At the PET-OMat-S (machine-learned potential) level, monoclinic Al2In6N7Sb in #8 shows a formation energy of -0.1 eV/atom.
At the LDA level, Al5Co2MnPtAu in Pm (on the lattice of Al5Co2MnPtNi) shows a net magnetic moment of 0.1 μB/atom.
At the HSE06@PBE level, monoclinic As2BiO8Sb in #6 shows a theoretical smallest direct gap of 4.397 eV.
At the WC level, tetragonal PdSi2Ti in #123 shows a density of states within about 0.2 eV of the Fermi level of 0.497 states/eV per atom and a mean Fermi velocity of 4.317 10⁵ m/s.
According to GFN1-xTB (tight binding), GeSi4C5 in R3m has a bulk modulus of 197 GPa.
At the PBE level, hexagonal Mg7Ti in #187 (biaxially strained by +0.75% in the (0001) plane) shows a volume of 22 Å³/atom.
At the PBE+D3(BJ) level, monoclinic AsP2 in #11 shows a volume of 17 Å³/atom.
According to PBEsol, gamma-tin(II) fluoride has a hole mass (harmonic mean over directions) of 1.711 m_e.
According to PBEsol+D3, orthorhombic CdMgO4Zn2 in #38 (under biaxial strain of +2.4% in the (001) plane, other dimensions fixed) has a hole mass (harmonic mean over directions) of 0.493 m_e, an energy relative to the unstrained cell of 12.93 meV/atom and a mean in-plane stress, positive in tension of 6.343 GPa.
When IrZr (Pm-3m) is measured, the volume is 18.26 Å³/atom (diffraction). At the rVV10 level, CsCl-type IrZr shows a volume of 19 Å³/atom.
At the PET-OMat-S (machine-learned potential) level, tetragonal CoFeNi3Pt3 in #115 shows an elastic constant C44 of 108.8 GPa, a Poisson's ratio (Hill average) of 0.291, a longitudinal speed of sound in a polycrystal of 4.546 km/s, a transverse speed of sound in a polycrystal of 2.467 km/s and an elastic Debye temperature of 349.3 K.
When CdS (hexagonal, P63mc) is measured, the density is 4.826 g/cm³ (single crystal, 298 K). At the PBEsol level, CdS in P63/mmc shows a density of 5.999 g/cm³, a mean distance to the nearest neighbour of 2.714 Å, a lattice constant a of 3.809 Å, a lattice constant c of 6.365 Å and a shortest distance from Cd to another atom of 2.714 Å.
According to PBEsol, PtNi2 in Immm (-3% uniaxial strain along [100], other dimensions held) has a mean distance to the nearest neighbour of 2.520 Å, a shortest distance from Pt to its first shell of neighbours of 2.545 Å and a longest distance from Pt to its first shell of neighbours of 2.560 Å.
According to PBE, monoclinic Au3RbS2 in #12 has a mean electron effective mass of 0.37 m_e.
At the MACE-MPA-0 (machine-learned potential) level, orthorhombic O6PbSn2Sr in #38 ([010] axis strained by +3%, remaining dimensions unchanged) shows an energy relative to the unstrained cell of 7.539 meV/atom and a uniaxial stress, positive in tension of 5.498 GPa.
According to LDA (VWN), a sheet of ZrSnS2Se2 has a theoretical band gap of 0.0 eV.
At the r2SCAN level, cubic Ca3In in #225 (biaxially strained by -0.75% in the (111) plane) shows a volume of 32 Å³/atom.
At the LAK level, CrTiCN in P4/mmm (remark: not the ground state; doubtful: it includes the strain energy of another functional's geometry) shows a formation energy of -0.8 eV/atom.
According to PBE, trigonal MoN2W in #164 (biaxially strained by +1% in the (0001) plane) has a density of states within about 0.2 eV of the Fermi level of 0.456 states/eV per atom, a mean Fermi velocity of 7.048 10⁵ m/s, an energy relative to the unstrained cell of 4.065 meV/atom and a mean in-plane stress, positive in tension of 6.243 GPa.
According to PBEsol, orthorhombic Al2AuInP4 in #25 (-0.8% uniaxial deformation along [010]) has a lattice constant a of 3.894 Å, a lattice constant b of 7.551 Å, a lattice constant c of 5.863 Å, a density of 4.717 g/cm³, a mean distance to the nearest neighbour of 2.382 Å and a shortest distance from P to its first shell of neighbours of 2.350 Å.
According to PBEsol, PtZnGe2 in Pnnm has a volume of 17 Å³/atom.
At the PBEsol level, orthorhombic GeO8SiSn2 in #44 (remark: doubtful: it includes the strain energy of another functional's geometry) shows a formation energy of -1.9 eV/atom.
According to PBE+U, BaBi2Cr2O7 in C2 has a largest spin moment on one atom of 2.850 μB.
According to PBE, monoclinic C2N4OY2 in #15 (biaxially strained by +0.5% in the (001) plane) has a volume of 12 Å³/atom.
At the PBE level, orthorhombic titanium orthosilicate (TiSiO4) in #51 (biaxially strained by +2.25% in the (001) plane) shows a lattice constant a of 5.606 Å, a lattice constant b of 5.802 Å, a lattice constant c of 7.753 Å, a density of 1.843 g/cm³, a mean distance to the nearest neighbour of 1.693 Å and a shortest distance from Si to its first shell of neighbours of 1.637 Å.
Experimentally, TiO2 (P42/mnm) has a volume of 10.41 Å³/atom (diffraction). At the r2SCAN level, trigonal titania (TiO2) in #154 shows a volume of 20 Å³/atom.
According to r2SCAN, tetragonal C2CuMn7 in #123 has a net magnetic moment of 1.9 μB/atom.
Measurements on BaCu2SnSe4 (Ama2) find a volume of 26.37 Å³/atom (298 K, diffraction). At the PET-OMAD-S (machine-learned potential) level, orthorhombic copper barium tin selenide (BaCu2SnSe4) in #40 shows a volume of 26 Å³/atom.
According to PBEsol, cubic GePb in #216 (+1.6% uniaxial deformation along [111]) has a volume of 32 Å³/atom.
According to PBEsol, tetragonal BiN2Th2 in #139 (remark: without LO-TO splitting) has a highest zone-center phonon frequency of 547 cm-1.
According to PBE0@PBE, Li4YTaO6 in C2 (+1.6% uniaxial strain along [100]) has a theoretical smallest direct gap of 6.595 eV.
According to PBEsol, monoclinic O9Pb3Ti2Zr in #6 (remark: doubtful) has a hole mass (harmonic mean over directions) of 0.514 m_e.